{"formula": "Na3Cu3Sb2Se2S6", "sg": "P1", "xc": "HLE16", "remark": "doubtful", "harmonic mean of the directional hole effective masses [m_0]": 1.302}
{"formula": "SrCoPdO6", "sg": "P-31m", "case": "+1% uniaxial strain parallel to [0001]", "xc": "PET-OMat-S (machine-learned potential)", "strain-induced change in total energy [meV per atom]": 0.317, "longitudinal stress in uniaxial tension (+) or compression (−) [GPa]": 0.715}
{"formula": "digadolinium carbide", "sg": "R-3m", "xc": "PBEsol+SOC", "calculated bandgap energy [eV]": 0.00}
{"formula": "cubic antiperovskite Ba3SnO", "xc": "r2SCAN+SOC", "volume [Å³ per atom]": 32.7, "measured": "volume 32.34 Å³/atom (diffraction)"}
{"formula": "Fe3Pt12Al", "sg": "P4/mmm", "xc": "HSE06", "remark": "doubtful", "volume [Å³ per atom]": 14.7}
{"formula": "LaScO2Se", "sg": "Cmcm", "case": "uniaxial [100] strain of +3.6%, laterally clamped", "xc": "r2SCAN", "strain-induced change in total energy [meV per atom]": 11.22, "longitudinal stress in uniaxial tension (+) or compression (−) [GPa]": 5.621}
{"formula": "Mn2GeCl6", "sg": "P-31m", "xc": "LDA", "largest single-site spin moment (m_max) [Bohr magnetons]": 4.246, "MAE (positive for easy axis) [meV per atom]": 0.007, "K_u [MJ/m³]": 0.051, "local orbital moment on the most magnetic species [Bohr magnetons]": 0.008}
{"formula": "Ti3NbAl8", "sg": "Cm", "xc": "r2SCAN", "average DOS within approximately ±0.4 eV of the Fermi level [states/eV per atom]": 0.405}
{"formula": "Pd2Se3", "sg": "R-3m", "case": "under 1 GPa", "xc": "rVV10", "volume [Å³ per atom]": 20.0}
{"formula": "Cs2NiTeO6", "sg": "P-3m1", "case": "under 12 GPa", "xc": "PBEsol", "volume [Å³ per atom]": 14.5}
{"formula": "LaV2O6", "sg": "C2/m", "case": "(010) in-plane biaxial strain of -1.5%", "xc": "HSE06", "magnetization M [Bohr magnetons per atom]": 0.11}
{"formula": "AlB4Sb3As2", "sg": "R3m", "case": "+0.75% uniaxial strain parallel to [11-20]", "xc": "PBEsol", "volume [Å³ per atom]": 17.8}